{"compound": "CoPtNi", "space_group": "I4mm", "method": "PBEsol", "volume [Å3/atom]": 12.1}
{"compound": "ordered Ge0.25Si0.75", "space_group": "R3m", "system": "(11-20) facet, H-capped slab of thickness 5.8 Å", "method": "LDA", "E_vac − E_VBM [eV]": 4.89}
{"compound": "ordered GaAs0.5P0.5", "space_group": "P3m1", "system": "neutral phosphorus-on-arsenic antisite defect (site 1 of 3), 36-atom supercell", "method": "HSE06@PBE", "calculated widest band gap in the vicinity of the Fermi level [eV]": 1.792, "calculated HOMO-LUMO energy gap ΔEHL [eV]": 1.792, "measured": "undoped GaAs0.5P0.5 (alloy, F-43m): band gap 2.0 eV (300 K)"}
{"compound": "GeSiO4", "space_group": "Cmmm", "system": "In substituting for Si, 1 in 4", "method": "vdW-DF-cx", "remark": "doubtful: it includes the strain energy of another functional's geometry", "energy of substitution [eV]": 6.01}
{"compound": "Sb4As3Br3", "space_group": "C2/m", "system": "sheet, 1 layer", "method": "LDA", "density of states N(E) averaged over approximately EF ± 0.2 eV [states/eV per atom]": 0.110}
{"compound": "B5N2P2As", "space_group": "Cm", "system": "neutral As vacancy, 40-atom cell, from the pure elements", "method": "PBE", "E_form [eV]": 2.61}
{"compound": "rock-salt TlCl", "space_group": "Fm-3m", "system": "neutral Cl vacancy, 32-atom cell, Tl-rich", "method": "r²SCAN", "E_form [eV]": 1.18}
{"compound": "zinc oxide (ZnO)", "system": "(10-10) facet, thickness t = 5.6 Å", "method": "PBEsol", "average distance from each atom to its closest neighbor [Å]": 1.877, "film thickness measured between the outermost atomic centers [Å]": 3.827, "shortest interatomic distance [Å]": 1.855}
{"compound": "Pd2ScNa", "space_group": "P4/mmm", "system": "(110) facet, thickness t = 4.6 Å", "method": "PBE", "average distance from each atom to its closest neighbor [Å]": 2.737, "film thickness measured between the outermost atomic centers [Å]": 2.673, "shortest interatomic distance [Å]": 2.612}
{"compound": "LiAlO2", "space_group": "P41212", "system": "(001) surface, 7.8 Å film", "method": "PET-MAD-S 1.6 (machine-learned potential)", "surface energy [J m⁻²]": 1.83}
{"compound": "Ga7PAs5Sb", "space_group": "Cm", "system": "neutral antimony self-interstitial, 42-atom supercell", "method": "r²SCAN", "maximum host-atom displacement [Å]": 1.928}
{"compound": "germanium monosulfide (GeS)", "space_group": "R3m", "system": "at a (0001) biaxial strain of -3%", "method": "PBE", "calculated HOMO-LUMO energy gap ΔEHL [eV]": 0.000}
{"compound": "AlHf", "system": "(11-20) slab, ca. 8 Å thick, outermost aluminum exchanged for manganese", "method": "PBE", "remark": "doubtful", "density of states N(E) averaged over approximately EF ± 0.2 eV [states/eV per atom]": 1.052}
{"compound": "ordered SnS1.5Se0.5", "space_group": "Imm2", "method": "PBE+D3", "calculated widest band gap in the vicinity of the Fermi level [eV]": 0.661, "calculated HOMO-LUMO energy gap ΔEHL [eV]": 0.661}
{"compound": "Al2V3MnB4", "space_group": "Cm", "method": "LDA", "remark": "doubtful: it includes the strain energy of another functional's geometry", "formation energy from the elements [eV atom⁻¹]": -0.60}
{"compound": "ordered LiBr0.5Cl0.5", "space_group": "P4/mmm", "method": "PBEsol", "mean electronic dielectric constant ε∞": 3.316, "polarization-averaged long-wavelength refractive index": 1.821, "birefringence Δn (ne − no)": -0.008}